PBE gives NbO [Pm-3m, cubic] (+1% biaxial strain in the (001) plane) an atomic volume of 13.1 Å3/atom. In the lab, unstrained NbO (Pm-3m) shows a volume of 12.44 Å³/atom (diffraction).